Calculated properties

When Pd₃Co₂In₂ (C2/m) is calculated with PBEsol+SOC (remark: doubtful: the average over energy may be far from the value at the Fermi level itself, and can even change the other way), the N(E) within ~0.2 eV of EF is 0.880 states/eV per atom.

When Li₄FeP₂ (Immm) is calculated with vdW-DF2, the N(E) within ~0.2 eV of EF is 0.501 states/eV per atom, the spin polarisation near the Fermi level is -26.30 % and the largest on-site spin moment is 2.638 Bohr magnetons.

We ran OFR2 on Ni3Au2AgSn2 (Amm2) and found that its N(E) within ~0.2 eV of EF is 0.615 states/eV per atom.

We ran DFT (LDA) on WSnPtS₆ (P3m1) and found that its N(E) within ~0.2 eV of EF is 0.177 states/eV per atom.

We ran optB88-vdW on rubidium tetrafluoroaurate(III) (P4/mmm) (with the lattice vectors of CsAuF₄) and found that its N(E) within ~0.2 eV of EF is 0.162 states/eV per atom.

When iron digermanide (I4/mcm) is calculated with HISS, the N(E) within ~0.2 eV of EF is 0.198 states/eV per atom, the spin polarisation near the Fermi level is 35.85 % and the largest on-site spin moment is 2.536 Bohr magnetons. In experiments on it, the ordered moment is 1.2 μB (for Fe).

When MnNi₇ (Fm3̄m) is calculated with DFT (LDA), the N(E) within ~0.2 eV of EF is 1.464 states/eV per atom, the spin polarisation near the Fermi level is -41.42 % and the largest on-site spin moment is 2.848 Bohr magnetons.

When Fe₃Ni₅ (R3̄m) (under biaxial strain of +1.6% in the (0001) plane, other dimensions fixed) is calculated with DFT (PBEsol), the N(E) within ~0.2 eV of EF is 0.911 states/eV per atom, the spin polarisation near the Fermi level is -58.02 %, the largest on-site spin moment is 2.555 Bohr magnetons, the E_strained − E_unstrained is 8.499 meV atom⁻¹ and the direction-averaged in-plane stress σip (positive for tension) is 7.686 GPa.